Computed values

Task: estimate the HSE result for wurtzite BN (+1.5% shear strain between [11-20] and [0001]).
Answer: calculated smallest direct gap 9.947 eV
When BN (hexagonal layered, P63/mmc) is measured, the smallest direct gap is 6.36 eV (film, 300 K, photocurrent excitation spectroscopy).

Q: What does HSE06@PBE give for TeZn (+0.8% biaxial strain in the (001) plane)?
A: The calculated smallest direct gap is 2.150 eV.
In the lab, unstrained TeZn (F-43m) shows a band gap of 2.26 eV.

Q: What does HSE06@PBE give for zinc-blende ZnSe (F-43m) (-2.4% biaxial strain in the (001) plane, other dimensions held)?
A: The calculated smallest direct gap is 2.599 eV.
In experiments on ZnSe (F-43m), the band gap is 2.7 eV (p-type).

Task: estimate the HSE06@PBE result for rock-salt BaSe (-1% uniaxial strain along [110]).
Answer: calculated smallest direct gap 2.908 eV
As measured, unstrained BaSe (NaCl type, Fm-3m) has a smallest direct gap of 3.66 eV (single crystal, 2 K, direct gap at X point).

Q: What does B3LYP give for Mg2Si (Fm-3m, #225) (+1.6% uniaxial strain along [111], other dimensions held)?
A: The calculated smallest direct gap is 2.925 eV.
Experimentally, unstrained Mg2Si (Fm-3m) has a smallest direct gap of 2.17 eV (roughly, at 77 K, by reflectivity).

Task: estimate the r2SCAN+D3(BJ) result for zinc-blende ZnS (F-43m).
Answer: calculated smallest direct gap 2.792 eV
Experimentally, it has a band gap of 3.6 eV (sphalerite).

Task: estimate the PBEsol0 result for B2 ClK (Pm-3m, #221).
Answer: calculated smallest direct gap 7.310 eV
Experiment gives ClK (NaCl type, Fm-3m) a band gap of 8.5 eV.

Task: estimate the LAK result for AlN2Sc (R-3m, #166) (+3.38% shear strain between [0001] and [11-20]).
Answer: calculated smallest direct gap 3.219 eV